{"formula": "Ni5Pt2", "sg": "Cmmm", "xc": "DFT-r2SCAN", "largest atomic moment [μB]": 0.94, "magnetisation [T]": 0.69, "size of the spin polarisation at Fermi level [%]": 78, "lead of parallel spins over the best other order [meV per magnetic atom]": 19}
{"formula": "La2SnO5", "sg": "Pnma", "case": "(210) surface", "xc": "DFT-r2SCAN", "surface energy [J/m2]": 0.8}
{"formula": "ZrCuSiAs-type LaMnAsO", "sg": "No. 129", "case": "carriers: holes", "xc": "HSE06 with spin-orbit coupling where it matters, at 300 K", "remark": "without spin-orbit coupling", "density-of-states mass of the holes in HSE06 [mₑ]": 2.21}
{"formula": "Mg2C3", "sg": "No. 12", "case": "S in an interstitial position", "xc": "DFT-r2SCAN", "volume that one added S atom takes up [Å³]": 31.5, "change of the cell's net moment with one S atom added [μB]": 0.00}
{"formula": "Ba15CdZr4Ti12O48", "sg": "No. 8", "xc": "DFT-HSE06", "net moment [μB/atom]": 0.0}
{"formula": "Mn2Fe4GeSi", "sg": "No. 166", "xc": "DFT-r2SCAN", "energy of formation [eV/atom]": -0.1}
{"formula": "CdInBr3(011) surface", "sg": "No. 62", "xc": "r2SCAN+rVV10", "remark": "perhaps lowered by a distortion", "surface energy [J/m2]": 0.3}
{"formula": "CdSnBiSb", "sg": "R3m", "case": "(0001) surface", "xc": "RPBE", "surface energy [J/m2]": 0.1}
{"formula": "1T-CrTe2", "xc": "r2SCAN+rVV10", "remark": "the magnetic order is undecided", "largest atomic moment [μB]": 2.96, "magnetisation [T]": 0.38, "size of the spin polarisation at Fermi level [%]": 28, "lead of parallel spins over the best other order [meV per magnetic atom]": 3, "measured": "saturation moment per atom 0.7 μB (magnetisation)"}
{"formula": "HoThNi2", "sg": "Amm2", "xc": "DFT-r2SCAN", "remark": "4f moments left out", "net moment [μB/atom]": 0.0}
{"formula": "NbIrSi", "sg": "No. 62", "xc": "DFT-r2SCAN", "density [g/cm³]": 11.72, "energy above competing phases [meV/atom]": -209, "cohesive energy [eV/atom]": 7.01, "states at Fermi level [per eV per atom]": 0.19}
{"formula": "CaHf4N6", "sg": "No. 63", "xc": "r2SCAN, harmonic", "lowest optical phonon at Γ (negative if imaginary) by r2SCAN [cm⁻¹]": 40, "highest phonon at Γ without the LO shift by r2SCAN [cm⁻¹]": 858, "lowest phonon among the waves that double the cell (negative if imaginary) by r2SCAN [cm⁻¹]": 26, "most imaginary phonon (negative, or 0 if there is none) by r2SCAN [cm⁻¹]": 0, "top of the phonon spectrum by r2SCAN [cm⁻¹]": 858, "mean phonon frequency by r2SCAN [cm⁻¹]": 355}